First-principles data

| Compound | Symmetry | Case | Theory | Remark | Result | experiment |
|---|---|---|---|---|---|---|
| (0 0 1)-oriented TaFeP surface | Pnma | 13.7 Å thick layer | DFT-LDA | doubtful: it includes the strain energy of another functional's geometry | surface energy 3.70 J/m² | - |
| (0 0 1)-oriented W2MoSi6 surface | C222 | 19.8 Å thick layer | r2SCAN+D3(BJ) | - | surface energy 2.58 J/m² | - |
| AlN (aluminum nitride) | - | neutral Al-site vacancy (V_Al) in a sheet, 32-atom host supercell, Al-rich regime | SevenNet-0 (machine-learned potential) | - | defect formation energy 8.73 eV | - |
| (11-20)-oriented Mo3CrN4 surface | P-6m2 | 4.2 Å thick layer | DFT (r2SCAN) | doubtful | work function 4.08 eV | - |
| C (carbon) | Fd-3m | (1 1 0) surface, 3.8 Å layer with hydrogen surface passivation | HSE06@PBE | - | electron affinity 0.89 eV | - |
| ScTlSe2 | R-3m | (11-20) surface, 3.9 Å film | LAK | doubtful: it includes the strain energy of another functional's geometry | surface energy 0.29 J/m² | - |
| GeSb2SeTe3 | R3m | - | r2SCAN+rVV10 | doubtful: it includes the strain energy of another functional's geometry | energy of formation -0.12 eV per atom | - |
| CsMnCl3 (cesium manganese trichloride) | R3m | - | DFT (PBEsol) | - | lattice constant a 7.182 Å; lattice constant c 26.73 Å | a = 7.29, c = 27.48 Å (diffraction) |
| (11-20)-oriented CdMnSSe surface | R3m | 7.6 Å thick layer | DFT (PBEsol) | not the ground state | work function 4.45 eV | - |
| (11-20)-oriented PtPdSi4 surface | R-3m | 8.7 Å thick layer | DFT (PBE) | - | density of states within about 0.2 eV of the Fermi level 0.431 states/eV per atom | - |
| rock-salt MnO | Fm-3m | - | PET-OMat-S (machine-learned potential) | not the ground state | volume 11.5 Å³ per atom | volume = 10.97 Å³/atom (diffraction) |
| rock-salt PbTe | Fm-3m | neutral F interstitial, 32-atom cell | DFT (PBE) | - | largest shift of a host atom 0.255 Å | - |
| diamond cubic silicon | Fd-3m | P at a substitutional site (P_Si), P doping level: 3.12% | DFT (r2SCAN) | - | lattice constant a 5.429 Å; mean distance from the doped site to its 4 nearest neighbours 2.338 Å; change in volume per atom -0.856 % | - |
| NiZnAl4 | I422 | Cd substituting for Zn, 1 in 4 | DFT (PBEsol) | - | density of states within about 0.4 eV of the Fermi level 0.379 states/eV per atom | - |
| Li2ZrMoO6 | R3 | Ta at the Mo position (Ta_Mo), 1-in-4 replacement | DFT (PBE) | - | calculated widest gap near the Fermi level 3.054 eV; calculated gap between filled and empty levels 0.000 eV | - |
| Ag (elemental silver) | R-3m | (0001) surface, 14.2 Å thick layer | vdW-DF-cx | - | density of states within about 0.2 eV of the Fermi level 0.294 states/eV per atom | - |